Simulation summary

Compound	Symmetry	System	Method	Result	measured
BaZrF6	Fm-3m	-2.25% biaxial strain in the (110) plane	r2SCAN	lowest photon energy hν with α ≥ 10 μm⁻¹ 8.115 eV; spectral reflectance at 589 nm 2.651 %; refractive index n (λ = 589 nm) 1.389; optical extinction coefficient at a wavelength of 589 nm 0.000; refractive index n (λ = 193 nm) 1.528; optical extinction coefficient at a wavelength of 193 nm 0.000	-
BiGaTe3	No. 160	at the lattice parameters of BiSbTe3	LAK	density of states N(E) averaged over approximately E_F ± 0.2 eV 0.693 states/eV per atom	-
Ir8Li3HgGe4	No. 139	-	HSE06	cell volume per atom 13.8 Å^3/atom	-
ordered Sn0.5Ge0.5O2	No. 65	-	rigid-ion Morse (force field)	cell volume per atom 10.6 Å^3/atom	-
AlB3N3As	No. 187	-	LDA	formation energy 1.78 eV/atom	-
Pd3Mg7	No. 229	-	PBEsol	cell volume per atom 19.7 Å^3/atom	-
ordered NiVSi1.5Ge0.5	No. 99	-	AM05	density of states N(E) averaged over approximately E_F ± 0.2 eV 0.685 states/eV per atom	-
C5FeO5	C2/c	-1% biaxial strain in the (001) plane	rVV10	cell volume per atom 15.0 Å^3/atom	unstrained C5FeO5 (C2/c): volume 16.01 Å³/atom (diffraction)